NaFeO2 [C2/m], -1% uniaxial strain along [001] by GGA-PBEsol -> lattice parameter along the a axis 5.334 Å, lattice parameter b 2.955 Å, lattice constant c 5.530 Å, D_calc 4.456 g/cm3, average nearest-neighbor distance ⟨dNN⟩ 2.089 Å, minimum distance from Na to its nearest neighbors 2.347 Å [observed: unstrained NaFeO2 (phase not stated): density = 4.05 g/cm³]
IrH3 [R-3c] by GGA-PBE -> lattice parameter along the a axis 4.221 Å, lattice constant c 10.85 Å, D_calc 11.62 g/cm3, average nearest-neighbor distance ⟨dNN⟩ 1.725 Å
Cr2SO6 [P42/mnm] by PBE+U -> lattice parameter along the a axis 4.437 Å, lattice constant c 8.540 Å
Tl3SbCl6 [Fm-3m, No. 225], at 6 GPa by GGA-PBE -> lattice parameter along the a axis 10.57 Å, D_calc 5.329 g/cm3, average nearest-neighbor distance ⟨dNN⟩ 2.809 Å, minimum distance from Tl to its nearest neighbors 2.731 Å, maximum first-shell bond length around thallium 3.738 Å, ΔV/V -18.53 %
ordered W0.75Mo0.25Si2 [C2/m, No. 12], -0.75% uniaxial strain along [100] by GGA-PBEsol -> lattice parameter along the a axis 12.29 Å, lattice parameter b 3.207 Å, lattice constant c 8.454 Å, D_calc 9.079 g/cm3, average nearest-neighbor distance ⟨dNN⟩ 2.588 Å, minimum distance from W to its nearest neighbors 2.597 Å
rhombohedral BFO [R3c, No. 161], at 4.5 GPa by GGA-PBE -> lattice parameter along the a axis 5.579 Å, lattice constant c 13.69 Å, D_calc 8.445 g/cm3, average nearest-neighbor distance ⟨dNN⟩ 2.029 Å, minimum distance from Fe to its nearest neighbors 1.957 Å, maximum first-shell bond length around iron 2.117 Å [observed: BiFeO3 (rhombohedral R3c) at ambient pressure: density = 8.33 g/cm³ (powder, X-ray density, XRD Rietveld); BiFeO3 (rhombohedral perovskite, R3c) at ambient pressure: a = 5.56, c = 13.75 Å (298 K, X-ray diffraction)]
K6Si2O7 [P21/c, No. 14], +0.8% uniaxial strain along [010] by r2SCAN meta-GGA -> lattice parameter along the a axis 6.422 Å, lattice parameter b 8.942 Å, lattice constant c 10.83 Å, D_calc 2.625 g/cm3, average nearest-neighbor distance ⟨dNN⟩ 2.058 Å, minimum distance from Si to its nearest neighbors 1.625 Å
GaBNP [P-6m2, No. 187] by rev-vdW-DF2 -> lattice parameter along the a axis 3.594 Å, lattice constant c 5.418 Å, D_calc 3.438 g/cm3, average nearest-neighbor distance ⟨dNN⟩ 2.075 Å
K3NaMnCl6 [R-3c, No. 167], spins alternating (0001) planes by DFT-LDA -> lattice parameter along the a axis 11.55 Å, lattice constant c 13.44 Å, D_calc 2.616 g/cm3, average nearest-neighbor distance ⟨dNN⟩ 2.660 Å [observed: K3NaMnCl6 (R-3c): a = 12.097, c = 13.956 Å (diffraction)]
CoNiZnSn [P4mm, No. 99], +1.2% biaxial strain in the (001) plane by GGA-PBE -> lattice parameter along the a axis 3.144 Å, lattice constant c 5.686 Å, D_calc 8.915 g/cm3, average nearest-neighbor distance ⟨dNN⟩ 2.617 Å, minimum distance from Zn to its nearest neighbors 2.600 Å, maximum first-shell bond length around zinc 3.144 Å
shandite Co3Sn2S2, spins ferromagnetic by GGA-PBE -> lattice parameter along the a axis 5.389 Å, lattice constant c 13.16 Å, D_calc 7.198 g/cm3, average nearest-neighbor distance ⟨dNN⟩ 2.315 Å [observed: Co3Sn2S2 (rhombohedral, R-3m): a = 5.371 Å, density = 7.29 g/cm³ (123 K, calculated from X-ray cell)]
β-cristobalite silicon dioxide [I-42d, No. 122], at 2.5 GPa by GGA-PBE -> lattice parameter along the a axis 4.825 Å, lattice constant c 7.329 Å, D_calc 2.339 g/cm3, average nearest-neighbor distance ⟨dNN⟩ 1.625 Å, minimum distance from Si to its nearest neighbors 1.625 Å, maximum first-shell bond length around silicon 1.625 Å [observed: SiO2 (phase not stated) at ambient pressure: density = 2.65 g/cm³ (crystalline); SiO2 (β-cristobalite, I-42d) at ambient pressure: a = 5.07, c = 7.17 Å]
Pt2CoNiSi4 [Pm, No. 6], at 12 GPa by GGA-PBE -> lattice parameter along the a axis 5.262 Å, lattice parameter b 3.410 Å, lattice constant c 5.765 Å, D_calc 9.955 g/cm3, average nearest-neighbor distance ⟨dNN⟩ 2.314 Å, average distance from the Co site to its 10 nearest neighbors 2.517 Å
YNbCoAu [Amm2, No. 38], at 12 GPa by r2SCAN meta-GGA -> lattice parameter along the a axis 4.072 Å, lattice parameter b 3.234 Å, lattice constant c 10.48 Å, D_calc 10.53 g/cm3, average nearest-neighbor distance ⟨dNN⟩ 2.607 Å, minimum distance from Co to its nearest neighbors 2.544 Å
cinnabar-type HgSe [P3221], +2.25% biaxial strain in the (0001) plane by PBE+D3(BJ) -> lattice parameter along the a axis 4.377 Å, lattice constant c 9.598 Å, D_calc 8.747 g/cm3 [observed: unstrained HgSe (sphalerite, F-43m): density = 8.239 g/cm³ (298 K, X-ray density)]
AlBN2 [P3m1], -3% biaxial strain in the (0001) plane by GGA-PBEsol -> lattice parameter along the a axis 2.756 Å, lattice constant c 9.438 Å, D_calc 3.519 g/cm3, average nearest-neighbor distance ⟨dNN⟩ 1.643 Å, minimum distance from N to its nearest neighbors 1.517 Å, maximum first-shell bond length around nitrogen 1.891 Å